First-principles data

D019 Ti3Al, P = 4.5 GPa
functional: PBEsol
relative volume variation: -3.389 %

TiH2 in I4/mmm, on the lattice of HfH2
functional: PBEsol
B0: 63 GPa
expt.: TiH2 (I4/mmm): bulk modulus 142 GPa (powder, synchrotron X-ray diffraction to 90 GPa)

half-Heusler ZrCoSb
functional: LDA
heat of formation: -0.80 eV/atom

tetragonal TiZr3N4 in I4/mmm
functional: r2SCAN
theoretical bandgap energy: 0.00 eV

trigonal InAl2P3 in P3m1, constrained to the GaAl2P3 lattice
functional: PBEsol+D3(BJ)
theoretical bandgap energy: 0.88 eV

rhombohedral KO3Br in R3m, biaxial ε∥ = +1.2%, (0001) plane
functional: r2SCAN
volume: 16.9 Å3/atom
expt.: unstrained KO3Br (R3m): volume 16.95 Å³/atom (diffraction)

rhombohedral GeTe
functional: PBEsol
reciprocal of the direction-averaged inverse hole effective mass: 0.123 m0
GH: 33.27 GPa
Hill-averaged Young's modulus: 79.73 GPa
C11: 106.3 GPa
C12: 18.60 GPa
expt.: hole mass 0.3 m_e (2e+20 carriers per cm³, density-of-states), shear modulus 23.4 GPa (ultrasonic pulse-echo time of flight), Young's modulus 58.5 GPa (rhombohedral, ceramic, 300 K, derived from ultrasonic sound velocities)

tetragonal Ga2AlAs2Sb in I-4m2
functional: r2SCAN
lattice parameter a: 4.128 Å
lattice constant c: 17.43 Å
mass per unit volume: 4.897 g/cm³
average nearest-neighbor distance: 2.504 Å

rock-salt SrSe in Fm-3m, at 4 GPa
functional: PET-OMat-S (machine-learned potential)
average κL at 300 K: 20.93 W/m-K
κl,avg (300 K, no isotope scattering): 22.45 W/m-K

tetragonal ZrVN in P4/nmm
functional: PBEsol
C33: 444.9 GPa
C44: 126.8 GPa
Drude plasma energy ħω_p averaged over directions: 4.967 eV
bare in-plane plasma frequency ωp,ab: 4.996 eV
intraband plasma frequency ωp (E ∥ c): 4.908 eV
bulk resistivity × MFP, directional mean: 11.47 10⁻¹⁶ Ω m²

CaF2-type CoSi2, +1% [110] uniaxial strain
functional: PET-MAD-S 1.6 (machine-learned potential)
volume: 12.5 Å3/atom
expt.: unstrained CoSi2 (Fm-3m): volume 12.87 Å³/atom (diffraction)

Cd2SSe in P-4m2
functional: PBEsol
reciprocal of the direction-averaged inverse hole effective mass: 0.206 m0